triclinic C12H10Cl2HgN2O4 (space group P-1), (001) plane strained biaxially by -3%; r2SCAN+D3(BJ); effective mass of electrons: 4.42 mₑ
TiNb2AlC3 (space group R3m); PET-OMat-S (machine-learned potential); C11: 365.9 GPa; C12: 101.1 GPa; C13: 110.9 GPa; C33: 302.0 GPa; C44: -15.27 GPa
monoclinic GaAlBSb3 (space group Cm), 57% unlike-species pairs, P1 ordering; PET-OMat-S (machine-learned potential); ΔEf: 0.14 eV atom⁻¹
monoclinic Pd5NiGe4 (space group Pm); HSE12s; DOS within ~0.2 eV of EF: 0.145 states/eV per atom
cubic Cs2RbIrO6 (space group Fm-3m); MS2 (remark: doubtful: it includes the strain energy of another functional's geometry); ΔEf: -1.00 eV atom⁻¹
trigonal NaLiTa2S4 (space group P-3m1); PET-OMAD-S (machine-learned potential); ΔEf: -1.32 eV atom⁻¹
tetragonal WZnAl2 (space group I-4m2); LDA; ΔEf: -0.11 eV atom⁻¹
monoclinic Ga4SnSb2Te (space group Cm); PBEsol; DOS within ~0.4 eV of EF: 0.111 states/eV per atom; E − E(I-42m ordering): 24.89 meV atom⁻¹
rhombohedral W2TiTa2C5 (space group R3m); SevenNet-l3i5 (machine-learned potential); C44: 147.3 GPa; VRH Poisson's ratio: 0.330; polycrystalline longitudinal elastic wave velocity vl: 5.927 km s⁻¹; aggregate shear-wave velocity VS: 2.983 km s⁻¹; θD^el: 450.8 K
tetragonal Hf8Ni (space group I4/mmm); AM05; DOS within ~0.2 eV of EF: 1.506 states/eV per atom
moganite (SiO2), [010], [001] shear strain component = +1.5%; PET-MAD-S 1.6 (machine-learned potential); ΔE vs. the undeformed cell: 0.183 meV atom⁻¹; shearing stress (τ): 0.305 GPa
PdSn (space group P6/mmm); r2SCAN; mean atomic volume: 20.6 Å³/atom; vs measured: PdSn (Pnma): volume = 18.74 Å³/atom (diffraction)
orthorhombic In3Ga2P2As3 (space group Imm2); PET-OMat-S (machine-learned potential); GH: 31.88 GPa; VRH Young's modulus: 80.43 GPa; VRH Poisson's ratio: 0.261; empirically estimated Vickers hardness: 4.814 GPa; polycrystalline longitudinal elastic wave velocity vl: 4.476 km s⁻¹; aggregate shear-wave velocity VS: 2.544 km s⁻¹
orthorhombic Al6PSb5 (space group Pmmm), at 4.5 GPa; r2SCAN; mean atomic volume: 19.7 Å³/atom
monoclinic La3GeS2 (space group C2/c); r2SCAN; ΔEf: -2.02 eV atom⁻¹
orthorhombic Fe3Pd (space group Immm); revTPSS; mean atomic volume: 12.4 Å³/atom; vs measured: Fe3Pd (Pm-3m): volume = 13.91 Å³/atom (diffraction)